Computed values

- HfMoSi2C4 (space group P3m1), -1% biaxial strain in the (0001) plane: PET-OMat-S (machine-learned potential) energy difference ΔE with respect to the unstrained lattice 2.892 meV per atom, average in-plane stress (σxx + σyy)/2 (tensile > 0) -3.762 GPa
- PtNiSi2 (space group Pmc21), -2.4% biaxial strain in the (100) plane: DFT-PBE d_max from Pt to its first coordination shell 2.796 angstrom, lattice strain perpendicular to the (100) planes 2.708 %
- Sc7InN8 (space group P2/m), -3.6% uniaxial strain along [001], other dimensions held: DFT-PBE (remark: doubtful: the gap is so narrow that the bands may be inverted) direction-averaged hole mass mh (harmonic mean) 0.393 m_e
- hexagonal diamond elemental silicon, -1.5% biaxial strain in the (0001) plane: MACE-MPA-0 (machine-learned potential) volume per atom 20.0 Å3/atom; vs expt.: unstrained Si (Fd-3m): volume 20.02 Å³/atom (298 K, diffraction)
- CSi3 (space group P3m1): DFT-PBEsol bulk modulus B 108 GPa
- ZnGeTe2 (space group R-3m): DFT-PBE volume per atom 25.5 Å3/atom
- RbNaCuBr4 (space group I-4m2): DFT-PBEsol formation enthalpy -1.04 eV/atom
- FeCoPdNi (space group Pmmm): DFT-r2SCAN density of states N(E) averaged over approximately EF ± 0.2 eV 0.526 states/eV per atom, spin polarization around the Fermi energy -51.26 %, largest local magnetic moment (spin contribution) 3.294 μ_B
- Pb2ZrTiO6 (space group Fm-3m): DFT-PBEsol formation enthalpy -2.43 eV/atom
- YSc5GaN7 (space group Cm), +2.4% biaxial strain in the (001) plane: DFT-r2SCAN calculated Eg^dir 1.348 eV
- Mn2RuCoGe2 (space group P-6m2): PET-OMat-S (machine-learned potential) lowest zone-center optical phonon frequency (negative if imaginary) 36.58 cm-1
- KScNb2O6 (space group Amm2): DFT-PBEsol formation enthalpy -2.62 eV/atom
- ideal beta-cristobalite silicon(IV) oxide, -2.4% uniaxial strain along [111]: Vashishta (force field) lowest zone-center optical phonon frequency (negative if imaginary) -167.5 cm-1
- Mg4V2O9 (space group P-3c1): PBE+U net magnetic moment μ 0.00 μB/atom
- Ti2C (space group Fd-3m), +1.6% biaxial strain in the (110) plane, other dimensions held: DFT-PBEsol ⟨dNN⟩ 2.100 angstrom, minimum first-shell coordination distance d_min of C 2.096 angstrom, d_max from C to its first coordination shell 2.108 angstrom
- ZnO (zinc monoxide) (space group P42/mmc): RPBE+U (remark: doubtful) density of states N(E) averaged over approximately EF ± 0.2 eV 0.019 states/eV per atom